Computed values

MgZnHg6SeSTe6 (R3m, rhombohedral), +1.5% biaxial strain in the (0001) plane
functional: DFT (PBEsol)
lattice constant a: 9.054 Å
lattice constant c: 21.67 Å
density: 7.027 g/cm³
mean distance to the nearest neighbour: 2.651 Å
shortest distance from S to its first shell of neighbours: 2.363 Å
longest distance from S to its first shell of neighbours: 2.661 Å

SnMoSe4, isolated sheet, on the lattice of SnMoS4
functional: DFT (PBE)
work function: 5.06 eV

MoNi (R-3m, rhombohedral)
functional: PET-OMat-S (machine-learned potential)
volume: 13.5 Å³ per atom

HfTi3N4Cl4 (Cmm2)
functional: HSE03
theoretical band gap: 1.61 eV

TiNiSi (P-62m, hexagonal)
functional: optB86b-vdW
remark: doubtful: it includes the strain energy of another functional's geometry
energy of formation: -0.69 eV per atom

Ca6VCo3O12 (C2, monoclinic)
functional: DFT (r2SCAN)
net moment: 0.09 μB per atom

Co2NiSi6 (I4/mmm, tetragonal)
functional: DFT (PBEsol)
lowest optical phonon at the zone centre (negative if imaginary): 154.1 cm⁻¹

AlGa2P3 (I-4m2, tetragonal)
functional: DFT (PBE)
theoretical band gap: 1.61 eV

ZrSe2 (P-3m1, trigonal)
functional: hybrid DFT (HSE06)
remark: doubtful: the step to a band edge, which was taken from another method's bands, may not hold here
theoretical smallest direct gap: 1.683 eV
measured: smallest direct gap = 1.61 eV

TaWS4, isolated sheet, +2.4% biaxial strain in its plane
functional: DFT (PBE)
remark: without LO-TO splitting
top optical phonon: 384 cm⁻¹

InGaSSe (Pm, monoclinic), +1.5% uniaxial strain along [100], other dimensions held
functional: PBE+D3(BJ)
hole mass (harmonic mean over directions): 0.225 m_e
energy relative to the unstrained cell: 1.294 meV/atom
uniaxial stress, positive in tension: 1.192 GPa

Hf2V2Si3Ge (Pm), on the lattice of Ti2V2Si3Ge
functional: LDA (VWN)
density of states within about 0.2 eV of the Fermi level: 0.534 states/eV per atom